DFT results

Compound; Space group; System; Method; Remark; Result; observed
scheelite-type ScVO4; I4_1/a, no. 88; biaxial ε∥ = +2%, (110) plane; r2SCAN; -; mean atomic volume 10.6 Å^3/atom; unstrained ScVO4 (I41/amd): volume = 11.72 Å³/atom (diffraction)
In4NAs3; Pmm2; -; LDA; -; calculated band-gap energy 0.00 eV; -
NaBiS2; I41/amd; -; N12; -; mean atomic volume 23.7 Å^3/atom; -
ordered InAs0.8Sb0.2; Imm2, no. 44; -; r2SCAN; doubtful: two programs disagree under PBEsol; mass density 5.554 g/cm^3; -
Fr2MnCdBrCl5; Cm, no. 8; -; r2SCAN+rVV10; -; electron effective mass 0.80 m₀; -
InGa2Al3P6; P-4m2, no. 115; -; r2SCAN; -; "unit cell dimension a 3.912 Å; cell length c 16.62 Å; mass density 3.401 g/cm^3; average nearest-neighbor distance 2.383 Å; shortest Ga–neighbor distance in the first coordination shell 2.378 Å; longest Ga–X distance (X = first-shell neighbor) 2.378 Å"; -
BaCd2; Fd-3m; -; PBEsol; -; "DOS near EF (about ±0.2 eV) 0.980 states/eV per atom; isotropic shear modulus μ (Hill approximation) 13.41 GPa; VRH-averaged elastic modulus E 35.61 GPa; C11 57.55 GPa; C12 22.91 GPa; C44 11.29 GPa"; -
Pt3Cd; Pm-3m, no. 221; biaxial ε∥ = +0.8%, (001) plane; PBEsol; -; calculated band-gap energy 0.00 eV; -
Ti2WCu; P4/mmm, no. 123; -; r2SCAN; -; mean atomic volume 15.2 Å^3/atom; -
InGa5As6; P3m1, no. 156; cell parameters taken from InGa5P6; r2SCAN; -; "average nearest-neighbor distance 2.379 Å; average distance from the As site to its 4 nearest neighbors 2.396 Å"; -
TaIrAl; I4mm, no. 107; -; WC; -; "DOS near EF (about ±0.2 eV) 0.603 states/eV per atom; average vF 4.143 10⁵ m/s"; -
PdGaAl; F-43m, no. 216; -; PBEsol; doubtful: two programs disagree under PBEsol; EPC constant λ 0.507; -
Sc3Se2S2; C2/m; -; r2SCAN; -; DOS near EF (about ±0.2 eV) 0.292 states/eV per atom; -
MgAgAlTe3; Cm, no. 8; -; HSE03; -; lowest Γ-point phonon frequency excluding acoustic modes (imaginary reported as negative) 36.14 cm⁻¹; -
SrSO4; I4_1/amd, no. 141; cell parameters taken from CaSO4; r2SCAN; -; "average nearest-neighbor distance 1.618 Å; average distance from the Sr site to its 8 nearest neighbors 2.442 Å"; -
BaMoO4; I4_1/amd, no. 141; -; r2SCAN; -; mean atomic volume 19.1 Å^3/atom; BaMoO4 (I41/a): volume = 16.67 Å³/atom (298 K, diffraction)